Computed values

We ran GFN1-xTB (tight binding) on tetragonal SnPbSi2Ge4 (I-4, No. 82) and found that its V/N is 26.1 Å³/atom.
When monoclinic CSi4 (C2/m, No. 12) is calculated with DFT-PBEsol, the V/N is 15.6 Å³/atom.
We ran DFT-PBEsol on monoclinic ordered Hf0.5Ti0.5Si2 (P2/c, No. 13) and found that its V/N is 14.8 Å³/atom.
When demicheleite-(I) (BiSI) (Pnma) is calculated with DFT-PBEsol, the V/N is 29.9 Å³/atom. In the lab, it shows a volume of 29.62 Å³/atom (diffraction).
When orthorhombic In2Ga2AsSb3 (Amm2, No. 38) is calculated with DFT-PBEsol, the V/N is 30.0 Å³/atom.
When orthorhombic InGaAlAs3 (Imm2, No. 44) is calculated with DFT-PBE, the V/N is 25.5 Å³/atom.
When rhombohedral ordered Sc0.6Al0.4N (R-3m, No. 166) is calculated with DFT-PBEsol, the V/N is 10.0 Å³/atom.
We ran DFT-PBE on tetragonal GeTiO3 (P4mm, No. 99) and found that its V/N is 13.3 Å³/atom.
We ran DFT-PBE on tetragonal RuNiSi4 (P4/mmm, No. 123) and found that its V/N is 14.3 Å³/atom.
When hexagonal tungsten disilicide is calculated with r²SCAN+rVV10+SOC, the V/N is 13.3 Å³/atom. In experiments on WSi2 (I4/mmm), the volume is 13.48 Å³/atom (diffraction).
When rammelsbergite (nickel diarsenide) is calculated with DFT-PBEsol, the V/N is 16.0 Å³/atom. As measured, it has a volume of 16.29 Å³/atom (diffraction).
We ran SevenNet-0 (machine-learned potential) on Mg3CdH8 (Cmmm) and found that its V/N is 10.2 Å³/atom.
We ran r²SCAN+rVV10 on monoclinic MoWReS6 (Cm, No. 8) and found that its V/N is 18.0 Å³/atom.
When monoclinic ZrSnN2Cl2 (C2/m, No. 12) is calculated with PET-OMat-S+D3(BJ) (machine-learned potential), the V/N is 17.5 Å³/atom.
We ran DFT-r2SCAN on orthorhombic TiGeO4 (Cmmm, No. 65) and found that its V/N is 9.9 Å³/atom.
We ran MACE-MPA-0 (machine-learned potential) on triclinic Pd3PtSe4S4 (P-1, No. 2) (remark: doubtful: it relaxed to a cell whose proportions differ from the given one's by over 8%) and found that its V/N is 23.5 Å³/atom.